DFT results

crystal; space group; case; experiment; method; computed band gap [eV]
ordered Mg0.5Zn0.5S; R3m, #160; -; -; PBEsol; 2.4
orthorhombic magnesium germanium nitride; -; uniaxial strain ∥ [001]: -1.5%; MgGeN2 (Pna21): band gap 4.28 eV (film, optical transmittance); LDA; 2.9
YSc2Ga3N6; P3m1; -; -; HSEsol; 1.7
zincblende aluminum antimonide; -; -4.5% biaxial strain in (001), no Poisson relaxation; unstrained AlSb (cubic, F-43m): band gap 1.62 eV (298 K); B3PW91; 1.8